* N3Cl (space group Cmc21): r2SCAN calculated band gap Eg 2.7 eV
* NOClF4 (space group I4cm), at 2 GPa: LDA calculated band gap Eg 1.7 eV
* Fe2PtAl3 (space group P4/mmm), -1% uniaxial strain along [100]: SOGGA calculated band gap Eg 0.0 eV
* CrFePt2 (space group Pmmn): PBEsol+DMFT calculated band gap Eg 0.0 eV
* Y2ZnHfO6 (space group C2/m): LDA calculated band gap Eg 3.6 eV
* Ruddlesden-Popper Sr2TiO4 (space group I4/mmm): r2SCANh calculated band gap Eg 3.2 eV; vs observed: band gap = 3.25 eV (powder, photoelectrochemical photocurrent spectrum)
* Cd2Zn4STe2Se3 (space group Cm), -2% biaxial strain in the (001) plane: r2SCAN calculated band gap Eg 1.3 eV
* ordered Hf0.5Zr0.5N (space group C2/m), -0.5% biaxial strain in the (001) plane: PBEsol calculated band gap Eg 0.0 eV
* hexagonal GeO2, -3% uniaxial strain along [0001], other dimensions held: HSE06 calculated band gap Eg 5.6 eV; vs observed: unstrained GeO2 (hexagonal, quartz type, P3121): band gap = 6.6 eV
* Hf2VS2Se4 (space group Cm), +2% biaxial strain in the (001) plane, other dimensions held: rev-vdW-DF2 calculated band gap Eg 0.0 eV
* N (space group C2221): M06-SX calculated band gap Eg 10.3 eV; vs observed: N2 (Pa-3): optical gap = 8.5 eV (film, 6 K, VUV absorption)
* ordered CuGa0.5Al0.5Se2 (space group Aem2), +3.6% biaxial strain in the (001) plane: LC-ωPBE calculated band gap Eg 5.5 eV; vs observed: unstrained CuGa0.5Al0.5Se2 (alloy): band gap = 2.21 eV (single crystal, 10 K, from A exciton series, wavelength-modulated reflectivity)
* W3Au (space group Pm-3n), -0.8% uniaxial strain along [111]: HISS calculated band gap Eg 0.0 eV
* Ru2MoAl7Co (space group Cm): HISS calculated band gap Eg 0.0 eV
* Ba3Mn2S6 (space group I4/mmm), no spin: PBEsol calculated band gap Eg 0.0 eV
* Cu4Al2InBS8 (space group C2), +0.5% biaxial strain in the (001) plane: LDA+U calculated band gap Eg 1.9 eV